Simulation summary

Compound; Space group; Case; Functional; Result; measured
Mn2GaSi; P4/mmm, No. 123; at the lattice parameters of Mn2AlSi; AM05; "D(E) averaged from about 0.2 eV below to about 0.2 eV above EF 0.945 states/eV per atom; ⟨vF⟩ 2.804 10⁵ m/s; spin polarization near the Fermi level -70.34 %; maximum site-projected spin moment 1.208 Bohr magnetons"; -
SrYAu2Ga2; P-3m1, No. 164; -; r2SCAN meta-GGA; "D(E) averaged from about 0.2 eV below to about 0.2 eV above EF 0.470 states/eV per atom; orientationally averaged unscreened plasma frequency 4.153 eV; ħω_p,ab 4.488 eV; c-axis Drude plasma frequency 3.384 eV; (ρλ)_avg over directions 17.37 10⁻¹⁶ Ω m²; product of resistivity and electron mean free path in the ab plane 15.94 10⁻¹⁶ Ω m²"; -
W2P3; P-6m2, No. 187; -; HSE06 hybrid DFT; D(E) averaged from about 0.2 eV below to about 0.2 eV above EF 0.178 states/eV per atom; -
IrSb; P6_3/mmc, No. 194; ε_[1-100] = +3.6%, uniaxial; GGA-PBEsol; "D(E) averaged from about 0.2 eV below to about 0.2 eV above EF 0.496 states/eV per atom; ⟨vF⟩ 7.210 10⁵ m/s; strain energy per atom 9.351 meV per atom; tension-positive uniaxial stress 4.559 GPa"; -
dipalladium silicide; P4/nmm, No. 129; -; GGA-PBEsol; "D(E) averaged from about 0.2 eV below to about 0.2 eV above EF 0.136 states/eV per atom; GH 59.56 GPa; Hill-averaged Young's modulus 161.8 GPa; orientationally averaged unscreened plasma frequency 3.423 eV; ħω_p,ab 3.522 eV; c-axis Drude plasma frequency 3.218 eV"; Pd2Si (P-62m): plasma energy 2.8 eV (Drude fit to optical constants)
ZnNi4AlP; P4/mmm; -; r2SCAN meta-GGA; D(E) averaged from about 0.2 eV below to about 0.2 eV above EF 0.642 states/eV per atom; -
BaNi2P2; I4/mmm, No. 139; under biaxial strain of +2.4% in the (001) plane; r2SCAN meta-GGA; "D(E) averaged from about 0.2 eV below to about 0.2 eV above EF 0.659 states/eV per atom; strain energy per atom 7.549 meV per atom; mean in-plane normal stress in the tension-positive convention 2.706 GPa"; -
ordered Hf0.5Zr0.5PtGa2; Amm2, No. 38; pressurized to 4 GPa; r2SCAN-L; D(E) averaged from about 0.2 eV below to about 0.2 eV above EF 0.368 states/eV per atom; -
Zn2Al; Fm-3m, No. 225; -; optB88-vdW; "D(E) averaged from about 0.2 eV below to about 0.2 eV above EF 0.343 states/eV per atom; ⟨vF⟩ 12.27 10⁵ m/s"; -
La3ScS4; Cmmm; -; HSE06 hybrid DFT; D(E) averaged from about 0.2 eV below to about 0.2 eV above EF 0.446 states/eV per atom; -
VGe; P213; on the lattice of TaGe; r2SCAN-L; D(E) averaged from about 0.2 eV below to about 0.2 eV above EF 0.689 states/eV per atom; -
4H-elemental silver; P6_3/mmc, No. 194; ε_[11-20] = +2.4%, uniaxial; HSE06 hybrid DFT; "D(E) averaged from about 0.2 eV below to about 0.2 eV above EF 0.239 states/eV per atom; ⟨vF⟩ 14.79 10⁵ m/s; strain energy per atom 1.907 meV per atom; tension-positive uniaxial stress 1.292 GPa"; -
Y3PS2; Immm, No. 71; -; GGA-PBEsol; "D(E) averaged from about 0.2 eV below to about 0.2 eV above EF 0.355 states/eV per atom; GH 59.82 GPa; Hill-averaged Young's modulus 149.3 GPa; Poisson's ratio (Voigt–Reuss–Hill average) 0.248; longitudinal sound speed in the polycrystalline material 6.105 km s⁻¹; transverse elastic wave velocity in the polycrystal 3.535 km s⁻¹"; -
Ba2Rh; P-3m1; -; SOGGA; "D(E) averaged from about 0.2 eV below to about 0.2 eV above EF 0.661 states/eV per atom; ⟨vF⟩ 4.575 10⁵ m/s"; -
Ni3InSn2; P6/mmm, No. 191; under biaxial strain of -3% in the (0001) plane; WC; D(E) averaged from about 0.2 eV below to about 0.2 eV above EF 0.391 states/eV per atom; -
In3IrAu2; P4/mmm; -; HSE06 hybrid DFT; "D(E) averaged from about 0.2 eV below to about 0.2 eV above EF 0.324 states/eV per atom; elastic stiffness c11 115.3 GPa; elastic stiffness c12 130.2 GPa; elastic stiffness c13 103.4 GPa; elastic stiffness c33 129.5 GPa; elastic stiffness c44 -18.03 GPa"; -